crystal  space group  case  measured  functional  remark  calculated Eg [eV]
Mo2SeS3  -  sheet  -  GGA-PBEsol  -  1.7
CaMg₆Y₂  P6/mmm  -  -  rVV10  -  0.0
Ag2InGaTe4  I-42m  (100) surface, 9.4 Å film  AgGa0.5In0.5Te2 (alloy, I-42d): band gap 1.16 eV (film, 295 K, optical absorption edge)  r²SCAN  -  0.7
Ni₂AlP  P2₁/c  -  -  HISS  -  0.0
HfMoGe (100) surface  Pnma  10.4 Å film  -  HSE  -  0.0
MnPdPt₄  C2/m  -  -  r²SCAN  not the ground state  0.0
YNbSn  P4/nmm  (100) surface, 8.3 Å film  -  HISS  -  0.0
Fe₁₀CoPd  C2/m  -  -  HSE  -  0.0
CdSbP  C2  -  -  HSE  -  0.8
Sr2OPo  P4/nmm  (001) surface, 9.5 Å film  -  HSE  -  2.8
TiCu₂Ag₂Al  Amm2  -  -  OFR2  -  0.0
TiPd₄Al₃  R-3m  -  -  HSE12  -  0.0
PdV2S2Se4  C2/m  sheet, 2 layers  -  r2SCAN+SOC  -  0.0
CaNi₄Sn₆  I-42m  -  -  LDA  -  0.0
Si2Te2I  P-1  sheet, 1 layer  -  HSE12  -  2.4
FrLuSe2  -  (11-20) film, about 8 Å thick (on the ordered crystal's own axes), with Tl for the outermost Fr  -  HSEsol  -  2.2